Calculated properties

ordered RbTa0.25Nb0.75N2 (P-4, tetragonal), same cell size and shape as K4TaNb3N8
functional: DFT (r2SCAN)
nearest-neighbor distance averaged over all atoms: 2.169 Å
⟨dNN⟩ (Rb site, 4-fold coordination): 2.917 Å

FePtAl2 (P4/mmm, tetragonal)
functional: DFT (PBEsol)
remark: without LO-TO splitting
ω_max(Γ): 451 cm^-1

Sr3Mg2Cu2As4 (P-3m1, trigonal)
functional: r²SCAN+rVV10
enthalpy of formation: -1.04 eV atom⁻¹

Li5HF4 (R-3m, rhombohedral), (0001) plane strained biaxially by +1.5%
functional: SG4
electron effective mass: 0.73 m_e

Ti2CrRh (P4/mmm, tetragonal)
functional: RPA@r²SCAN
remark: doubtful: it includes the strain energy of another functional's geometry
enthalpy of formation: -0.46 eV atom⁻¹

C2N2O2Se (Pnma), at 1 GPa
functional: HSE06+D3(BJ)
remark: doubtful
hole effective mass (harmonic mean over directions): 4.694 m_e

ordered TaTe1.25S0.75 (Cm, monoclinic)
functional: TASK
mean density of states in a window of roughly ±0.4 eV centred on EF: 0.509 states/eV per atom

Nb5Si3 (I4/mcm, tetragonal), under 4 GPa pressure
functional: DFT (PBEsol)
volume: 15.5 A^3/atom
experiment: Nb5Si3 (I4/mcm) at ambient pressure: volume 16.03 Å³/atom (diffraction)